Calculated properties

compound & symmetry & system & theory & result & experimental value \\
\hline
monoclinic Ti$_2$TaW$_2$Mo$_4$ & #12 & - & EAM (force field) & volume 16.3 Å³ per atom & - \\
LaY2Sc2 & P4/mbm & - & AM05 & electronic DOS in a window of about ±0.2 eV centered on the Fermi energy 1.577 states/eV per atom & - \\
tetragonal Ga$_3$Al$_2$As$_5$ & #119 & (100) slab, 6.0 Å film & DFT (LDA) & CBM depth below vacuum 4.94 eV & - \\
SrV2O6 & C2/c & - & DFT-PBEsol & volume 17.7 Å³ per atom & SrV2O6 (Pnma): volume 12.49 Å³/atom (diffraction) \\
orthorhombic GaAl$_2$P$_3$ & #36 & (110) slab, 7.6 Å film & HISS+SOC & computed smallest direct gap 2.956 eV & - \\
monoclinic MgRuO$_4$ & #14 & - & DFT-PBEsol & electronic DOS in a window of about ±0.4 eV centered on the Fermi energy 0.650 states/eV per atom; Voigt–Reuss–Hill shear modulus 81.14 GPa; Hill-averaged Young's modulus 204.0 GPa; ν$_H$ 0.257; polycrystalline longitudinal sound velocity 7.060 km/s; transverse acoustic velocity v$_T$ in polycrystalline form 4.038 km/s & - \\
tetragonal RhZn$_8$ & #139 & - & DFT-PBEsol & volume 13.5 Å³ per atom & - \\
tetragonal Pd$_5$Au$_2$Sb & #139 & - & PET-OMat-S (machine-learned potential) & bulk modulus 147 GPa & - \\